[MS2] Cu2MgSiSeSTe2 in #8 (remark: doubtful: it includes the strain energy of another functional's geometry): ΔEf = -0.4 eV/atom
[SCAN] Hf2Ir6C in #225 (remark: doubtful: it includes the strain energy of another functional's geometry): ΔEf = -0.7 eV/atom
[MACE-MPA-0 (machine-learned potential)] Sc2N in #141: ΔEf = -1.3 eV/atom
[r²SCAN] CaMg2Te3 in Cmcm: ΔEf = -1.2 eV/atom
[HSE] CuHg2GaS4 in I-42m: ΔEf = -0.5 eV/atom
[OFR2] NbWPd2 in Pmmm: ΔEf = -0.1 eV/atom
[SCAN] TiW2Mo2C5 in P3m1: ΔEf = -0.2 eV/atom
[BEEF-vdW] TaNbAgCl12 in #1: ΔEf = -1.2 eV/atom
[r²SCAN] manganese gallium oxide (MnGa2O4) in #82: ΔEf = -2.0 eV/atom
[r²SCAN] LiBa2AgP2 in P-6m2: ΔEf = -1.0 eV/atom
[vdW-DF-cx] MoTa2VC3 in R3m (remark: doubtful: it includes the strain energy of another functional's geometry): ΔEf = -0.5 eV/atom
[DFT-LDA] Sn3Ge4C3 in #8: ΔEf = 0.6 eV/atom
[GGA-PBEsol] Cd3S2Se in #115: ΔEf = -0.6 eV/atom
[vdW-DF2] Zr3NiAgCuAl3 in #174: ΔEf = -0.4 eV/atom
[HSE] ordered Ba2Sb0.25P0.75 in #38: ΔEf = -0.9 eV/atom
[HSE] WRuSiGe3 in Amm2 (remark: doubtful: it includes the strain energy of another functional's geometry): ΔEf = 0.0 eV/atom
[r²SCAN] CaPt3B in #99: ΔEf = -0.8 eV/atom
[HSE] Zn2SO in #6: ΔEf = -1.2 eV/atom
[PET-MAD-S 1.6 (machine-learned potential)] In2Al5As5Sb2 in #160: ΔEf = -0.4 eV/atom
[DFT-LDA] GaAl3N3P in #38 (remark: doubtful: it includes the strain energy of another functional's geometry): ΔEf = -1.2 eV/atom
[HSE] Be2PbS3 in P-3m1 (remark: doubtful: it includes the strain energy of another functional's geometry): ΔEf = -0.4 eV/atom
[MS2] RuCu7 in #225 (remark: doubtful: it includes the strain energy of another functional's geometry): ΔEf = 0.2 eV/atom
[DFT-LDA] ordered Mg0.2Cd0.2Hg0.6S in #160: ΔEf = -0.6 eV/atom
[optB86b-vdW] In5N2As2Sb in #160 (remark: doubtful: it includes the strain energy of another functional's geometry): ΔEf = 0.1 eV/atom
[HSE06+D3(BJ)] AgGeSeS2 in #12: ΔEf = -0.2 eV/atom
[r²SCAN] TiCu in #51: ΔEf = -0.1 eV/atom [experimental value: TiCu (P4/nmm): formation enthalpy -19.2 kJ/mol (powder, high-temperature calorimetry)]
[r²SCAN] Rh2CuSi in Fm-3m: ΔEf = -0.6 eV/atom
[GGA-PBEsol] Ti2PtRhCu2Al2 in #115: ΔEf = -0.7 eV/atom
[MS2] AuIn in #194 (remark: doubtful: it includes the strain energy of another functional's geometry): ΔEf = -0.2 eV/atom [experimental value: AuIn (phase not stated): formation enthalpy -0.234 eV/atom (298.15 K)]
[rVV10] PdPt2TeS5 in #8: ΔEf = -0.4 eV/atom
[DFT-LDA] Rb2SiP2 in Ibam (remark: doubtful: it includes the strain energy of another functional's geometry): ΔEf = -0.5 eV/atom
[r²SCAN] CsLiZnS2 in C2/c: ΔEf = -1.3 eV/atom